1. schafarzikite-type ZnSb$_{2}$O$_{4}$, Zn monovacancy (VZn), growth conditions most conducive to defect formation: r2SCAN with HSE06 band edges formation energy in the -1 charge state with the Fermi level at the valence band maximum 4.96 eV, formation energy in the -2 charge state with the Fermi level at the valence band maximum 6.13 eV
2. AgInS$_{2}$ [Pna2$_{1}$], Ag–In antisite pair, charge: 0: DFT-r2SCAN close anti-site pair energy 1.18 eV
3. Sr$_{2}$V$_{0.5}$Mn$_{0.5}$O$_{4}$ [I4/mmm], random-alloy phase: r2SCAN+U mean absolute spin magnetic moment within Mn atomic spheres 2.79 μ_B, mean absolute spin magnetic moment within V atomic spheres 0.49 μ_B
4. Ba9In4N [I4/m], (110) surface, ending in Ba over In: DFT-r2SCAN E$_{surf}$ 0.41 J/m2
5. InSb2Te4 [R-3m], (10-110) surface, ending in Te over Sb: r2SCAN+rVV10 E$_{surf}$ 0.32 J/m2
6. (0001) CaLa$_{5}$In$_{3}$ surface [P$\bar{6}$2m], Ca termination above La$_{3}$In$_{3}$: DFT-r2SCAN electron work function 2.79 eV
7. (101) ScV$_{2}$Ga$_{4}$ surface [I4/mmm], 2 Ga termination above V: DFT-r2SCAN isotropic surface stress f (tensile positive) 1.5 N/m
8. RbBe$_{2}$P$_{3}$O$_{10}$ [C2/c], interstitial Be (Be$_{i}$), growth conditions most conducive to defect formation: r2SCAN with HSE06 band edges formation energy with the Fermi level at midgap 3.78 eV
9. Sm$_{3}$Au$_{3}$Bi$_{4}$ [I$\bar{4}$3d], substitutional C on the Bi site (CBi): r2SCAN+rVV10 with HSE06 band edges (remark: 4f levels left out) donor level (+/0) above E$_{v}$ 0.19 eV, donor level (+/0) below E$_{c}$ 0.58 eV, acceptor level (0/-) above E$_{v}$ 0.20 eV, acceptor level (0/-) below E$_{c}$ 0.57 eV
10. C$_{11}$H$_{10}$O$_{3}$ [P2$_{1}$], substitutional N on the O site (NO), site at 0.21 1.0 0.91, multiplicity 2, Wyckoff letter a: r2SCAN+rVV10 with HSE06 band edges zero-phonon line energy E$_{ZPL}$ for capture of a hole by the defect with charge -1 1.65 eV, reorganisation energy λ for hole capture by a centre of charge -1 0.52 eV, average phonon energy for hole capture in charge state -1 85 meV, classical hole capture barrier from the configuration coordinate diagram (initial charge -1) 0.61 eV, PL peak position for radiative hole capture by the -1 charge state 1.12 eV, free-to-bound emission linewidth at 300 K (hole capture in charge state -1) 0.51 eV
11. Zr(S$_{0.936}$O$_{0.064}$)$_{2}$ [P$\bar{3}$m1], random-alloy phase: r2SCAN+rVV10 V/N 22.5 Å^3/atom
12. ZnGa$_{2}$Se$_{4}$ [P$\bar{4}$2m], Ga monovacancy (VGa): r2SCAN with HSE06 band edges (remark: further charges may be stable) zero-phonon line energy E$_{ZPL}$ for capture of a hole by the defect with charge -1 1.09 eV, reorganisation energy λ for hole capture by a centre of charge -1 0.32 eV, average phonon energy for hole capture in charge state -1 14 meV, Huang–Rhys factor S (lower bound, hole capture, q = -1) 22.6, classical hole capture barrier from the configuration coordinate diagram (initial charge -1) 0.46 eV, PL peak position for radiative hole capture by the -1 charge state 0.77 eV
13. InGaZnO$_{4}$ [P2/m], interstitial H atom neighboring an interstitial F atom (H$_{i}$–F$_{i}$), ordered alloy: DFT-HSE06 (remark: F_i–H_i(+2) is lower with its parts further apart; the host may rearrange around F_i–H_i(+2); F_i can rearrange into a lower defect) binding energy of the complex (p-type limit, E$_{F}$ = E$_{v}$, positive means attraction) 0.00 eV
14. (101) MoSi2-type Ti$_{2}$Zn surface [I4/mmm], Ti termination above Zn: DFT-r2SCAN isotropic surface stress f (tensile positive) 4.1 N/m
15. ilmenite-type LiNbO3 [R-3], interstitial H: DD-RSH-CAM donor level (+/0) above E$_{v}$ 5.16 eV, donor level (+/0) below E$_{c}$ 1.68 eV, acceptor level (0/-) above E$_{v}$ 5.24 eV, acceptor level (0/-) below E$_{c}$ 1.61 eV
16. (001) Cs$_{2}$Ni(NO$_{3}$)$_{4}$ surface [P$\bar{1}$], O termination above O and CsN: r2SCAN+U E$_{surf}$ 0.12 J/m2
17. (110) Ag$_{3}$Ga$_{2}$AlSe$_{6}$ surface [I$\bar{4}$], 3 Se termination above Ag$_{3}$GaAl$_{2}$, from the bulk band edges: DFT-HSE06 ionization potential (IP) 6.17 eV
18. (001) Pt$_{2}$PdAl surface [Fmmm], PtAl termination above PtPd and, on the other side, PtPd termination above PtAl: DFT-r2SCAN average surface formation energy 1.96 J/m2, average of the principal surface stresses (mean of both faces, tension positive) 2.4 N/m
19. CsPbPuS$_{3}$ [P2$_{1}$/m]: r2SCAN+rVV10 local magnetic moment on Pu 4.73 μ_B
20. orthorhombic PtSi [Pnma], neutral Si vacancy, Si-rich: DFT-r2SCAN formation enthalpy 0.32 eV
21. (11$\bar{1}$) MnGa$_{2}$F$_{6}$ surface [C2/c], F (out of GaF$_{4}$) termination above Ga, GaF$_{3}$ (out of GaF$_{4}$) and F, from the bulk band edges: DFT-HSE06 electron affinity 2.67 eV
22. (100) antiperovskite Sc$_{3}$InN surface, ScIn termination above Sc$_{2}$N and, on the other side, Sc$_{2}$N termination above ScIn: DFT-r2SCAN average surface formation energy 1.46 J/m2, average of the principal surface stresses (mean of both faces, tension positive) 2.1 N/m
23. TbCu4Ag [#216], (100) facet, terminated by half a plane of Cu, with Ag beneath and, on the other side, terminated by half a plane of Cu, with Tb beneath: DFT-r2SCAN average surface formation energy 1.53 J/m2, average of the principal surface stresses (mean of both faces, tension positive) 1.2 N/m
24. NaSmSe$_{2}$ [R$\bar{3}$m], substitutional Mg on the Na site (MgNa): DFT-HSE06 (remark: 4f levels left out) donor level (+/0) above E$_{v}$ 2.50 eV, donor level (+/0) below E$_{c}$ 0.04 eV
25. (110) MgCu$_{4}$In surface [F$\bar{4}$3m], a half-occupied layer of Cu termination above MgCu$_{2}$In: DFT-r2SCAN E$_{surf}$ 1.39 J/m2
26. Mg$_{2}$CdSe$_{3}$ [Cc], substitutional N on the Se site (NSe), site at 0.37 0.26 0.63, multiplicity 4, Wyckoff letter a: DFT-HSE06 double donor level (2+/+) above E$_{v}$ 0.04 eV, double donor level (2+/+) below E$_{c}$ 2.85 eV, transition level (+/-) above E$_{v}$ 0.58 eV, transition level (+/-) below E$_{c}$ 2.30 eV
27. (01$\bar{1}$2) ZrTiF$_{6}$ surface [R$\bar{3}$m], F termination above ZrTiF$_{4}$, from the bulk band edges: DFT-HSE06 ionization potential (IP) 4.43 eV
28. (100) SrCaSi surface [Pnma], Sr termination above Ca, from the bulk band edges: DFT-r2SCAN electron affinity 1.56 eV
29. Nb$_{3}$SeI$_{3}$Br$_{3}$Cl [P3m1]: r2SCAN+rVV10 exfoliation energy 16.1 meV/Å², exfoliation energy E$_{exf}$ 68 meV atom⁻¹, vacuum level shift ΔE$_{vac}$ across the layer 0.31 eV
30. (10$\bar{1}$0) Ti$_{5}$Ga$_{3}$ surface [P6$_{3}$/mcm], Ga termination above Ti: DFT-r2SCAN magnetization integrated within the sphere around each topmost Ti atom 0.66 μ_B
31. Ru$_{7}$B$_{3}$ [P6$_{3}$mc]: DFT-r2SCAN V/N 11.3 Å^3/atom; vs experimental value: volume 11.37 Å³/atom (diffraction)
32. Ag2HgGeTe2Se2 [C2], Se vacancy, in the growth that favours it most: r2SCAN+rVV10 with HSE06 band edges (remark: further charges may be stable) formation energy with the Fermi level at midgap 0.92 eV